Computed values

With GGA-PBE, we obtain for zinc blende indium phosphide [F-43m, cubic] (remark: without LO-TO splitting) an ω_max(Γ) of 284 1/cm. Experimentally, it has a highest zone-centre phonon of 308.2 cm⁻¹ (zincblende, 4.2 K, quoted from earlier work). Calculations on iron disilicide [Cmce, orthorhombic] with r2SCAN+D4 yield a magnetic moment of 0.00 μB per atom. With rev-vdW-DF2, we obtain for orthorhombic tantalum(V) nitride an average volume per atom of 12.9 Å^3/atom. Experiment gives Ta3N5 (Cmcm) a volume of 12.73 Å³/atom (diffraction). Calculations on face-centered tetragonal indium with AM05 yield a C33 of 51.3 GPa, a C44 of 7.3 GPa and a C66 of 6.6 GPa. Experimentally, it has a C33 of 44.4 GPa (single crystal, 293 K), a C44 of 6.6 GPa (tetragonal) and a C66 of 12 GPa (tetragonal, In type). Calculations on wurtzite beryllium oxide [P6_3mc, hexagonal] with HSE06+D3 (remark: the highest of several in any direction) yield an ωLO(Γ) of 1142 1/cm. Measurements on BeO (P63mc) find a zone-centre LO phonon of 1095 cm⁻¹ (wurtzite (bromellite), A1). Calculations on lithium thioindate [Pna2_1, orthorhombic] with MS2 yield a ΔEf of -1.01 eV/atom. With G0W0 from r2SCAN, we obtain for KSbSe2 [P-1] (on the r2SCAN+rVV10 structure) a theoretical smallest direct band-gap energy Eg,dir of 2.49 eV. Calculations on siderite (iron carbonate) [R-3c, rhombohedral] with r2SCANh yield a C33 of 149 GPa, a C44 of 41.0 GPa and a C66 of 55.1 GPa. Experiment gives it a C33 of 125 GPa (by Brillouin spectroscopy), a C44 of 41 GPa (by Brillouin spectroscopy) and a C66 of 59 GPa (give or take 3, by Brillouin spectroscopy). With HSEsol, we obtain for monoclinic chromium(II) sulfide a theoretical energy gap of 1.72 eV. Calculations on EuOs4Sb12 [Im-3] with GGA-PBE yield an average volume per atom of 24.7 Å^3/atom. Calculations on B2 PdAl [Pm-3m] with r2SCAN-L yield an average volume per atom of 14.3 Å^3/atom. Calculations on ScCu2 [I4/mmm, tetragonal] with r2SCAN+rVV10 yield a ΔEf of -0.24 eV/atom.